Simulation summary

TiZn2Sb in P4/mmm by DFT (r2SCAN) -> V/N 17.1 Å^3/atom
Ca2HfZrSb4 in P2/m by DFT (PBEsol) -> V/N 27.0 Å^3/atom
BaAu3Si in I4mm by PET-MAD-S 1.6 (machine-learned potential) -> V/N 22.8 Å^3/atom
BaO3 in Aea2, at 10 GPa by DFT (PBEsol) -> V/N 14.2 Å^3/atom
PoCl in C2/m, +0.75% biaxial strain in the (001) plane by r2SCAN+D3(BJ) -> V/N 31.3 Å^3/atom
HgAl2Se4 in P-42m by revTPSS -> V/N 26.0 Å^3/atom; vs observed: HgAl2Se4 (I-4): volume 24.99 Å³/atom (diffraction)
HfRuCuSi2 in I-4m2 by DFT (r2SCAN) -> V/N 14.5 Å^3/atom
anticotunnite lithium oxide, +1.2% equibiaxial strain in (001) by vdW-DF3-opt1 -> V/N 7.7 Å^3/atom; vs observed: unstrained Li2O (Fm-3m): volume 8.18 Å³/atom (diffraction)
MgHgSn2As3P in P1 by PBEsol0+SOC -> V/N 26.3 Å^3/atom
Ga2AsSb in P4/nmm by DFT (r2SCAN) -> V/N 21.9 Å^3/atom
W in P6/mmm by DFT (LDA) -> V/N 15.8 Å^3/atom; vs observed: W (Im-3m): volume 15.85 Å³/atom (298 K, diffraction)
tetragonal silver indium selenide, -3% strain applied along the [110] axis by GAM -> V/N 30.6 Å^3/atom; vs observed: unstrained AgInSe2 (I-42d): volume 27.27 Å³/atom (diffraction)